Simulation summary

crystal	space group	system	functional	remark	result	experimental value
In3AuAs2Te2	P-4m2, no. 115	under +2.25% shear between [110] and [001]	LC-ωPBE	-	theoretical minimum vertical band gap 4.275 eV; strain energy 1.713 meV per atom; shear stress component 0.839 GPa	-
rubidium lanthanum thallium selenide (RbLa2TlSe4)	P-6m2, no. 187	with the lattice vectors of RbY2TlSe4	DFT-HSE06	-	theoretical minimum vertical band gap 2.818 eV	-
SrAgO2	C2/m	-	rMGGAC	-	theoretical minimum vertical band gap 0.920 eV	-
Cu3PS4	Pmn21	+1.6% biaxial strain in the (001) plane	DFT-r2SCAN	-	theoretical minimum vertical band gap 1.313 eV	-
Al3InP3As	P3m1, no. 156	-	DFT-HSE06	-	theoretical minimum vertical band gap 2.382 eV	-
intermetallic LiVCoAl	F-43m, no. 216	-	DFT-HSE06	-	theoretical minimum vertical band gap 1.300 eV	-
SrTe	P63/mmc	at 4.5 GPa	DFT (LDA)	-	theoretical minimum vertical band gap 1.507 eV	SrTe (Fm-3m) at ambient pressure: smallest direct gap = 3.6 eV (optical spectroscopy)
Al3NPAs	Imm2, no. 44	+1% [010] uniaxial strain	DFT-r2SCAN	-	theoretical minimum vertical band gap 0.891 eV	-
PbZnS2	Pmn21	at 1 GPa	HSEsol	-	theoretical minimum vertical band gap 1.563 eV	-
Rb4SSe	P4/mmm, no. 123	(001) biaxial strain, ε = +0.5%	DFT-HSE06	-	theoretical minimum vertical band gap 2.775 eV; strain energy 0.097 meV per atom; mean in-plane stress σ∥ (positive = tensile) 0.158 GPa	-
hafnium niobium vanadium sulfide (Hf2NbV5S12)	P1, no. 1	(001) biaxial strain, ε = +2.4%	vdW-DF3-opt1	-	theoretical minimum vertical band gap 0.476 eV	-
Pb2CdSnS4	R3m	on the lattice of Pb2CdSnSe4	BLYP	doubtful: this method may have relaxed the cell to another structure than the given one	theoretical minimum vertical band gap 1.106 eV	-
Zn4CdSe4Te	Imm2, no. 44	external pressure of 2 GPa	mBEEF	-	theoretical minimum vertical band gap 1.390 eV	-
1T-SnSe2	-	-	HSE06+D3	-	theoretical minimum vertical band gap 1.929 eV	smallest direct gap = 1.62 eV (optical measurement)
Cu2Cs2Cl2IBr	Amm2, no. 38	-	optPBE-vdW	-	theoretical minimum vertical band gap 1.655 eV	-
barium lanthanum tantalum selenide (Ba2LaTaSe6)	R-3, no. 148	-	GW (G0W0@HSE06)	-	theoretical minimum vertical band gap 1.654 eV	-
indium aluminum arsenide (In2Al3As5)	I-4m2, no. 119	external pressure of 4 GPa	DFT-HSE06	-	theoretical minimum vertical band gap 1.982 eV	-
MgZn3S4	Pm	-	DSH	-	theoretical minimum vertical band gap 4.344 eV	Zn0.75Mg0.25S (alloy, P63mc): band gap = 3.95 eV (film, 300 K, optical transmission)
monoclinic Cu2GeS3	Cc, no. 9	(001) biaxial strain, ε = +0.75%	DFT-HSE06	-	theoretical minimum vertical band gap 1.327 eV; strain energy 1.021 meV per atom; mean in-plane stress σ∥ (positive = tensile) 1.153 GPa	unstrained Cu2GeS3 (Cc): band gap = 1.65 eV (powder, 295 K, quantum-efficiency edge)
SbTeCl	P63mc, no. 186	-	DFT (LDA)	-	theoretical minimum vertical band gap 0.657 eV	-
CsInI2	R-3m	-	DFT-r2SCAN	-	theoretical minimum vertical band gap 3.013 eV	-
tungsten aluminum oxide (WAlO4)	C2/m, no. 12	under +3% shear between [100] and [010]	SCAN0	-	theoretical minimum vertical band gap 3.389 eV	-
Zn3Mg3S5Se	P3m1, no. 156	-	DFT-HSE06	-	theoretical minimum vertical band gap 2.932 eV	-
rubidium cesium mercury telluride (RbCsHgTe)	F-43m, no. 216	-	DD-RSH-CAM	-	theoretical minimum vertical band gap 2.983 eV	-